HfS2 (hafnium disulfide) [Fd-3m, #227]; PET-MAD-S 1.6 (machine-learned potential); modulus of rigidity (Hill average): 30.71 GPa; E_VRH: 75.77 GPa; C11: 76.94 GPa; C12: 32.68 GPa; C44: 38.24 GPa; Poisson's ratio ν_H in the Hill approximation: 0.234
LiBiV4O12 [P-1, #2], 7.5 GPa; r²SCAN; hole conductivity effective mass (directional harmonic mean): 0.852 m₀
Zn2SSe [P3m1], +1% biaxial strain in the (0001) plane; HSE06@PBE; calculated direct gap E_g,dir: 2.561 eV
ordered In0.5Al0.5P [Pmc2_1, #26]; TPSS (remark: doubtful: it includes the strain energy of another functional's geometry); E_form: -0.41 eV atom⁻¹
GaSi2VO8 [I-4m2]; RPBE; E_form: -1.98 eV atom⁻¹
In2GaAlO6 [R3, #146], -1.2% isotropic strain within the (0001) plane; GGA-PBEsol; a-axis length: 5.173 Å; c-axis length: 13.91 Å; volumetric mass density: 6.527 g/cc; nearest-neighbor distance averaged over all atoms: 1.966 Å; shortest In nearest-neighbour distance: 2.069 Å; longest In–neighbour distance in the first coordination sphere: 2.271 Å
Hg3Zn5S8 [Pm]; DFT-LDA; calculated direct gap E_g,dir: 0.695 eV
2H-tin disulfide, -1.2% strain applied along the [1-100] axis; HSE06@PBE; calculated direct gap E_g,dir: 2.705 eV; vs lab value: unstrained SnS2 (CdI2 type, P-3m1): smallest direct gap = 2.88 eV (single crystal, forbidden direct transitions, optical absorption)
PbFCl-type BaFI; r²SCAN; conduction-band effective mass: 0.48 m₀
TiMoAl4 [Amm2, #38]; GGA-PBE; volumetric mass density: 4.449 g/cc; nearest-neighbor distance averaged over all atoms: 2.683 Å; a-axis length: 3.727 Å; unit cell dimension b: 3.853 Å; c-axis length: 13.09 Å; average nearest-neighbor distance at the 12-coordinate Mo site: 2.811 Å
LuScSi2O7 [C2/m, #12], 67% unlike-species pairs, C2 ordering; SevenNet-0 (machine-learned potential); incompressibility: 150 GPa
rhombohedral BiFeO3 [R3c], -4.5% biaxial strain in the (0001) plane, other dimensions held; SCAN (remark: not the ground state); electronic density of states near the Fermi level (within about 0.2 eV): 0.326 states/eV per atom; spin polarisation in the vicinity of the Fermi level: -36.56 %; largest single-site spin moment (m_max): 3.900 Bohr magnetons; vs lab value: unstrained BiFeO3 (rhombohedrally distorted perovskite, R3c): ordered moment = 4.11 μB (single crystal, for Fe)